KMgPO4·H2O (space group No. 7) by r²SCAN -> density 2.68 g cm⁻³, cohesive energy per atom 4.72 eV atom⁻¹
Na2ZnSn5 (space group Cc) by r²SCAN -> density 5.16 g cm⁻³, cohesive energy per atom 2.66 eV atom⁻¹
SnTl2Sb3O12 (space group No. 149) by r2SCAN+rVV10 -> density 7.58 g cm⁻³, energy relative to competing phases 44 meV atom⁻¹, cohesive energy per atom 4.26 eV atom⁻¹, DOS(EF) 0.14 per eV per atom
ordered W0.75Mo0.25 (space group No. 223), (3 2 1) slab by r2SCAN+rVV10 -> surface energy σ 4.01 J/m2
GaScSrBaO5 (space group No. 8), temperature: 300 by Boltzmann equation in PET-MAD, on a structure that the potential relaxed and DFT didn't -> κC/(κP + κC) at 300 K (phonon BTE, ML potential) 35.11 %, four-phonon scattering fraction for heat-carrying phonons at 300 K (BTE, MLIP) 14.6 %, phonon mean free path at 50% cumulative lattice thermal conductivity at 300 K (BTE, machine-learning potential) 2.4 nm, 300 K lattice thermal conductivity (LTC) along a from the Peierls–Boltzmann equation using a machine-learned potential 1.79 W/m·K, lattice thermal conductivity κb at 300 K from BTE calculations with an ML potential 1.36 W/m·K, lattice thermal conductivity κL in the c direction at 300 K from the phonon BTE with a machine learning interatomic potential 1.82 W/m·K
BeZnTe2 (space group No. 115) by r²SCAN -> density 5.36 g cm⁻³, energy relative to competing phases 19 meV atom⁻¹, cohesive energy per atom 2.95 eV atom⁻¹
BiYTe3 (space group No. 70), temperature: 600, bands: hse06, carriers: holes, doping: 19 by AMSET without the carriers' screening of phonons (r2SCAN's bands fitted to HSE06's, with spin-orbit coupling) -> AMSET-predicted Seebeck coefficient α at nh = 10¹⁹ cm⁻³ and T = 600 K 278 μV/K, p-type PF_max (AMSET, 600 K) 4.8 μW/(cm K²), peak thermoelectric power factor (PF) for holes along the most favorable axis calculated with AMSET at 600 K 8.6 μW/(cm K²), thermoelectric power factor (PF) anisotropy ratio, best/worst axis, with hole doping optimized for the best axis (AMSET, T = 600 K) 10.4, p-type zT_max at 600 K for an assumed κ_lat 0.23
Nb12RhGe3 (space group Fm-3), (321) surface by r²SCAN -> surface energy σ 2.29 J/m2
TmAsS (space group No. 62) by r2SCAN+rVV10 -> T_vis (daylight, 10 nm thick film) 45 %, −ε1/ε2 at 1064 nm 0.00, reflectivity R(λ = 1064 nm) 54 %, difference in reflectivity between polarization directions at a wavelength of 1064 nm 34 points
CrB-type PtTh by r²SCAN -> density 14.38 g cm⁻³, energy relative to competing phases -138 meV atom⁻¹, cohesive energy per atom 7.10 eV atom⁻¹, DOS(EF) 0.61 per eV per atom
β-TaON by r²SCAN -> elastic shear modulus 142 GPa, Young's modulus 366 GPa
ordered K2Te1.5S1.5 (space group No. 1) by r2SCAN+rVV10 -> density 3.41 g cm⁻³, energy relative to competing phases 23 meV atom⁻¹, cohesive energy per atom 2.97 eV atom⁻¹
TiTa2O6 (space group P42/mnm), no spin by r²SCAN -> V/N 11.4 Å³ per atom
LiVO3 (space group P21/c) by DD-r2SCANH -> theoretical electronic band gap 5.91 eV; vs measured: LiVO3 (C2/c): band gap 3.1 eV (powder, 295 K, diffuse reflectance)
HfTiO4 (space group Pca21) by r²SCAN -> ΔHf -3.54 eV atom⁻¹; vs measured: HfTiO4 (orthorhombic alpha-PbO2 type, disordered, Pbcn): formation enthalpy -2034 kJ/mol (powder, 298 K, oxide-melt solution calorimetry with tabulated oxide enthalpies)
Ga2Ir3Ta2HfLi3Si (space group No. 44) by HSE06 -> ΔHf -0.82 eV atom⁻¹
ordered Mg0.25Hg0.5Zn0.25Se (space group No. 121) by r2SCAN+rVV10 -> density 6.33 g cm⁻³, energy relative to competing phases 33 meV atom⁻¹, cohesive energy per atom 2.64 eV atom⁻¹
AlSi4As (space group No. 156) by r2SCAN+rVV10 -> ΔHf -0.13 eV atom⁻¹
BiRu2Y5 (space group No. 140) by r²SCAN -> density 6.88 g cm⁻³, energy relative to competing phases 23 meV atom⁻¹, cohesive energy per atom 4.95 eV atom⁻¹, DOS(EF) 0.86 per eV per atom
FeMnGe (space group No. 107) by r²SCAN -> net magnetization 1.86 μB per atom
Mg2W3O8 (space group R3m) by r2SCAN+U -> density 8.10 g cm⁻³
FeZn3 (space group R-3m), u: 6.6, double counting: fixed, bands: pbesol, kelvin: 600 by PBEsol+DMFT at 600 K with U = 6.6 eV and a fixed double counting, paramagnetic, with an assumed rate for phonons -> paramagnetic ρ_DMFT(600 K) 152 uOhm cm, DMFT thermopower in the paramagnetic state at 600 K -45 μV/K
KIn4P4F24Br (space group No. 79) by DD-RSH-CAM with spin-orbit coupling -> theoretical excess of the smallest direct bandgap over the fundamental bandgap at the DD-RSH-CAM level 0.05 eV
Nb2Mo (space group I4/mmm), spin-orbit: if heavy by r²SCAN -> logarithmic average phonon frequency ω_log in r2SCAN, including any spin-orbit correction 17.1 meV, intrinsic London penetration depth from r²SCAN, with any correction for spin-orbit coupling 33 nm, clean-limit coherence length (r2SCAN, with any SOC correction) 242 nm, superconducting gap variation across the Fermi surface (r2SCAN, SOC-corrected where applicable) 67 %, product λ⟨ω²⟩ of EPC constant and mean square phonon frequency in r2SCAN, with any SOC correction 240 meV²